First-principles data

r2SCAN+SOC run on Rh2Al5 in P63/mmc, Mg substituting for Rh (12-fold site), 1 in 8 finished: density of states within about 0.4 eV of the Fermi level = 0.239 states/eV per atom
WC run on AlMg₃Pt₂Y₃ in P31m, trigonal finished: density of states within about 0.4 eV of the Fermi level = 0.686 states/eV per atom
r²SCAN run on In₅Sr in F4̄3m, cubic finished: density of states within about 0.4 eV of the Fermi level = 0.524 states/eV per atom
r²SCAN run on Lu4Rh7Ge6 in Im-3m, neutral Lu interstitial, 34-atom cell finished: density of states within about 0.4 eV of the Fermi level = 0.335 states/eV per atom
r2SCAN-L run on Sn2Si6C5Ge3 in Pm finished: density of states within about 0.4 eV of the Fermi level = 0.164 states/eV per atom
OFR2 run on Fe3Ge in Pm-3m finished: density of states within about 0.4 eV of the Fermi level = 0.683 states/eV per atom, spin polarisation near the Fermi level = -18.67 %, largest spin moment on one atom = 2.392 μB [experimental value: ordered moment = 2.2 μB (for Fe, magnetization and Mossbauer spectroscopy)]
r²SCAN run on IrLaO₆Sb in P312, trigonal, neutral O vacancy, periodic cell with 27 atoms finished: density of states within about 0.4 eV of the Fermi level = 0.250 states/eV per atom, spin polarisation near the Fermi level = -59.28 %, net spin moment of the cell = 3 μB, largest spin moment on one atom = 0.569 μB
r2SCAN+SOC run on TiTaSn4 in I4/mcm finished: density of states within about 0.4 eV of the Fermi level = 0.574 states/eV per atom
LDA run on Mo₂S₈WZr in P3m1, trigonal, neutral S vacancy (site 4 of 8), periodic cell with 36 atoms finished: density of states within about 0.4 eV of the Fermi level = 0.241 states/eV per atom
LDA run on cubic BaFeO3 in Pm-3m, Sb substituting for Fe, 1 in 7 finished: density of states within about 0.4 eV of the Fermi level = 0.234 states/eV per atom, spin polarisation near the Fermi level = -29.72 %, net spin moment of the cell = 22.39 μB, largest spin moment on one atom = 2.966 μB
PBEsol run on Re₄Si₂Y in P4₂/mnm, tetragonal finished: density of states within about 0.4 eV of the Fermi level = 0.485 states/eV per atom
SOGGA run on CoInZnZr in F4̄3m, cubic, neutral interstitial C atom, periodic cell with 32 atoms finished: density of states within about 0.4 eV of the Fermi level = 0.477 states/eV per atom, spin polarisation near the Fermi level = -4.19 %, net spin moment of the cell = 0.358 μB, largest spin moment on one atom = 0.449 μB
HISS run on Au₃GeSn₄Sr₂ in C222, orthorhombic, Cu substituting for Au (5-fold site), 1 of 9 replaced finished: density of states within about 0.4 eV of the Fermi level = 0.275 states/eV per atom
HSE06 run on Al₃CoTa₂ in R3̄m, rhombohedral, neutral Al-on-Ta antisite defect, periodic cell with 24 atoms finished: density of states within about 0.4 eV of the Fermi level = 0.440 states/eV per atom
r2SCAN+SOC run on GaIr₂Ti in I4/mmm, tetragonal, neutral interstitial B atom, periodic cell with 32 atoms finished: density of states within about 0.4 eV of the Fermi level = 0.274 states/eV per atom
BEEF-vdW run on AlMn₆Sn₅Zr in P6̄m2, hexagonal finished: density of states within about 0.4 eV of the Fermi level = 0.594 states/eV per atom, spin polarisation near the Fermi level = 2.07 %, largest spin moment on one atom = 2.228 μB